Computed values

Task: estimate the r²SCAN result for ScAgZn2 in F-43m.
Answer: atomic volume 16.6 Å3/atom

Q: What does r²SCAN give for TiMo3CN3 in Pm-3m?
A: The atomic volume is 10.0 Å3/atom.

Q: What does r2SCAN+D3(BJ) give for Pt2Se3Te in P3m1?
A: The atomic volume is 21.7 Å3/atom.

Task: estimate the r²SCAN result for Ag3Tl2BiO6 in C2/m.
Answer: atomic volume 16.9 Å3/atom

Q: What does r²SCAN give for Au2ZnGeTe2Se2 in P1?
A: The atomic volume is 27.5 Å3/atom.

Q: What does r²SCAN give for KAgC2 in P4/mmm (-0.75% (110) biaxial strain)?
A: The atomic volume is 23.6 Å3/atom.

Q: What does PET-OMat-S (machine-learned potential) give for Y3S2 in R-3m?
A: The atomic volume is 24.1 Å3/atom.

Q: What does HSE give for SrAgO2 in P4/mmm (uniaxially strained by +1.6% along [001])?
A: The atomic volume is 15.1 Å3/atom.

Q: What does optPBE-vdW give for TiMo in Cmme?
A: The atomic volume is 16.4 Å3/atom.

Task: estimate the GGA-PBEsol result for GaAl2BSb4 in Pm.
Answer: atomic volume 25.8 Å3/atom

Task: estimate the GGA-PBEsol result for fcc elemental ruthenium.
Answer: atomic volume 13.4 Å3/atom
In the lab, Ru (P63/mmc) shows a volume of 13.57 Å³/atom (diffraction).

Q: What does MACE-MPA-0 (machine-learned potential) give for NbPt in Amm2?
A: The atomic volume is 16.9 Å3/atom.

Q: What does r2SCAN+D3(BJ)+SOC give for Zn4S3Te in Amm2?
A: The atomic volume is 21.3 Å3/atom.

Q: What does GGA-PBEsol give for LiNbOsPb in F-43m?
A: The atomic volume is 16.2 Å3/atom.

Task: estimate the GGA-PBEsol result for Sr2MnO3 in Immm (uniaxially strained by -0.5% along [010]).
Answer: atomic volume 14.2 Å3/atom

Task: estimate the PET-MAD-S 1.6 (machine-learned potential) result for Pt4AlGa3Ge4 in P-43m.
Answer: atomic volume 17.5 Å3/atom

Task: estimate the optB86b-vdW result for 1T-niobium(IV) telluride (at 1 GPa).
Answer: atomic volume 25.8 Å3/atom
Experiment gives NbTe2 (C2/m) at ambient pressure a volume of 26.20 Å³/atom (diffraction).

Task: estimate the PET-OMAD-S (machine-learned potential) result for InGaPSb in Cm.
Answer: atomic volume 26.7 Å3/atom

Task: estimate the PBEsol+U result for half-Heusler ZrCoBi.
Answer: atomic volume 18.9 Å3/atom

Task: estimate the r²SCAN result for Mg2SeTe in R-3m.
Answer: atomic volume 23.3 Å3/atom

Task: estimate the r²SCAN result for BaSrSe2O6 in R-3 (uniaxially strained by +1.5% along [1-100]).
Answer: atomic volume 18.0 Å3/atom

Q: What does MACE-MPA-0+D3(BJ) (machine-learned potential) give for BaPbSO6 in P312?
A: The atomic volume is 14.8 Å3/atom.

Task: estimate the GGA-PBEsol result for SrO (strontium monoxide) in P42/mnm.
Answer: atomic volume 22.3 Å3/atom
Experiment gives SrO (Fm-3m) a volume of 17.01 Å³/atom (diffraction).

Q: What does GGA-PBEsol give for YLu3Ag2O4 in Amm2?
A: The atomic volume is 16.8 Å3/atom.

Task: estimate the BEEF-vdW result for V3ZrS5Te3 in P3m1.
Answer: atomic volume 23.2 Å3/atom

Q: What does r²SCAN give for CdIn2S4 (cadmium thioindate) in P-42m?
A: The atomic volume is 26.1 Å3/atom.
As measured, CdIn2S4 (Fd-3m) has a volume of 22.48 Å³/atom (diffraction).

Q: What does vdW-DF3-opt2 give for NbP (niobium monophosphide) in Cmcm?
A: The atomic volume is 15.3 Å3/atom.

Q: What does mBEEF give for BaSr3Mg2As4 in Cm?
A: The atomic volume is 30.0 Å3/atom.

Task: estimate the r2SCAN+SOC result for Ti3TaGa2N2 in P3m1.
Answer: atomic volume 13.1 Å3/atom

Task: estimate the PBEsol+D3 result for SiBr3 (disilicon hexabromide) in R-3.
Answer: atomic volume 31.4 Å3/atom
In the lab, SiBr3 (C2/m) shows a volume of 33.76 Å³/atom (173 K, diffraction).

Q: What does BEEF-vdW give for GeS2 (germanium disulphide) in P42/mnm?
A: The atomic volume is 21.6 Å3/atom.
As measured, GeS2 (I-42d) has a volume of 22.88 Å³/atom (diffraction).

Task: estimate the MS0 result for BaTiAs2O8 in P-3.
Answer: atomic volume 14.7 Å3/atom